Computed values

Sr2MgAg (space group No. 123), (110)-oriented surface, 8.3 Å thick / PBEsol / surface energy per unit area 0.53 J/m²
W3MoS3Se5 (space group No. 6), As_Se (site 5 of 5), on 1 of 20 sublattice sites / r²SCAN+rVV10 / unit-cell edge length a 5.637 Å / b 3.259 Å / cell length c 12.85 Å / mean distance between the dopant and its 3 nearest neighbours 2.537 Å / relative variation of the volume per atom -0.659 %
Hf3Ta2NbC6 (space group P-3m1), Ti substituting for Hf (site 2 of 2), 1 in 9 / PET-OMat-S (machine-learned potential) / ΔE_sub 0.39 eV
Ba6Au3Sb2As (space group No. 71) / LDA (remark: doubtful: it includes the strain energy of another functional's geometry) / E_form -0.91 eV/atom
In3Ga2P5 (space group Imm2), (100) surface, 8.0 Å film / HSEsol / theoretical energy gap 1.85 eV
Ba5TaN4F2 (space group Amm2), neutral Ba vacancy (4-fold site), 36-atom cell, from the pure elements / PBEsol / ΔEf 0.78 eV
Sn3As2S6 (space group No. 147), (10-11)-oriented surface, 13.2 Å thick / SCAN+rVV10 (remark: doubtful: it includes the strain energy of another functional's geometry) / surface energy per unit area 0.13 J/m²
Ba2SrLu4O9 (space group No. 146) / HSE06 / E_form -3.35 eV/atom
Rb2KCoH6 (space group Fm-3m) / r2SCAN / theoretical smallest direct gap 2.447 eV
Ca3PCl3 (space group No. 221) / LC-ωPBE / volume 26.3 Å3/atom [experiment: volume = 26.22 Å³/atom (diffraction)]
B₂CS (space group I-42d, No. 122), zinc on the boron site, 1/32 substitution / HSE06 / theoretical maximum gap around the Fermi energy 1.817 eV
Ti2TaGe2 (space group P4/mbm), neutral Ta vacancy, 30-atom cell / HSE06 / average DOS within approximately ±0.4 eV of the Fermi level 0.426 states/eV per atom
Y4CuIn (space group No. 11), (010)-oriented surface, 7.0 Å thick / LDA (remark: doubtful: it includes the strain energy of another functional's geometry) / surface energy per unit area 1.33 J/m²
Ca3Ag2Ge4 (space group No. 12), Ga_Ge (3-fold site), on 1 of 12 sublattice sites / optB88-vdW / average DOS within approximately ±0.4 eV of the Fermi level 0.385 states/eV per atom
Ga5Al2Sb7 (space group I-4m2) / PBEsol / theoretical maximum gap around the Fermi energy 0.339 eV / theoretical occupied-unoccupied gap 0.339 eV
FeNiZn2 (space group No. 99), neutral Ni_Zn (next to 4 Fe and 8 Zn), 32-site supercell, all Δμ = 0 relative to the elemental phases / MACE-MPA-0 (machine-learned potential) / ΔEf -0.31 eV
BaAgP (space group P63/mmc), (11-20) surface, 11.1 Å film / HSE06 / electron affinity 2.82 eV
BaAgSbSe3 (space group No. 11), (010)-oriented surface, 6.3 Å thick / r2SCAN / theoretical smallest direct gap 1.001 eV
GeSi7 (space group No. 31), neutral V_Si (site 7 of 7), calculated in a cell of 32 atoms / r2SCAN / mean radial shift ⟨Δr⟩ of the defect's first neighbours (negative if inward) -0.544 Å / maximum host-atom displacement 1.830 Å
Ca8AuBi5 (space group I-4), neutral Ca-on-Bi antisite (site 2 of 2), 28-atom cell / HSE06 / theoretical maximum gap around the Fermi energy 0.235 eV / theoretical occupied-unoccupied gap 0.137 eV / total magnetization of the cell 1 Bohr magnetons / maximum spin magnetic moment on a single atom 0.071 Bohr magnetons
LaPdAuGe2 (space group No. 129) / r2SCAN / volume 20.2 Å3/atom
TaNb3Al12 (space group No. 10), neutral Nb_Al (site 6 of 6), calculated in a cell of 32 atoms / BEEF-vdW / average DOS within approximately ±0.4 eV of the Fermi level 0.259 states/eV per atom
MoPd6Al (space group No. 123), Sn_Al, on 1 of 4 sublattice sites / PBEsol+DMFT / max. long-lived d moment (PM state) 0.844 Bohr magnetons / maximum instantaneous local moment of a d shell 2.005 Bohr magnetons
Mg2ZnS2Se (space group Cmc21), (110) surface, 6.0 Å film / PBEsol / surface energy per unit area 0.50 J/m²
TiTaNb6 (space group No. 38), Zr_Nb (site 2 of 4), on 1 of 24 sublattice sites / TASK / average DOS within approximately ±0.4 eV of the Fermi level 1.296 states/eV per atom
TlSe-type InGaTe2 (space group I4/mcm), Si substituting for In, 1 in 8 / PBEsol / theoretical occupied-unoccupied gap 0.000 eV
YIrSn (space group No. 62), (001)-oriented surface, 15.9 Å thick / PBEsol / work function Φ 3.40 eV
WSTe (space group No. 160), isolated sheet, 1 layer thick / r²SCAN+rVV10+SOC / cleaving energy 0.36 J/m²
MgAgCu2 (space group I4/mmm), (100) surface, 3.8 Å film / r²SCAN+SOC / work function Φ 3.95 eV
palmierite-type Sr3V2O8, Nb_V, on 1 of 4 sublattice sites / HISS / theoretical maximum gap around the Fermi energy 6.036 eV / theoretical occupied-unoccupied gap 6.036 eV [experiment: undoped Sr3V2O8 (rhombohedral, R-3m): optical gap = 3.85 eV (fundamental absorption boundary, optical absorption)]
Ca4PdAu3Al4Ge4 (space group No. 160) / PET-MAD-S 1.6 (machine-learned potential) / C44 28.88 GPa / frequency of the highest optical mode at Γ in the computed cell 356.2 cm-1 / mixing energy relative to CaPdAlGe and CaAuAlGe in the R3m structure -3.667 meV per atom / Poisson's ratio (Voigt–Reuss–Hill average) 0.294 / longitudinal sound speed in the polycrystalline material 4.249 km s⁻¹ / transverse wave speed cT in a polycrystalline solid 2.296 km s⁻¹
MnFe3Co2 (space group No. 65), (010)-oriented surface, 11.9 Å thick / r2SCAN / average DOS within approximately ±0.2 eV of the Fermi level 0.661 states/eV per atom / spin polarization near EF -48.94 % / maximum spin magnetic moment on a single atom 3.266 Bohr magnetons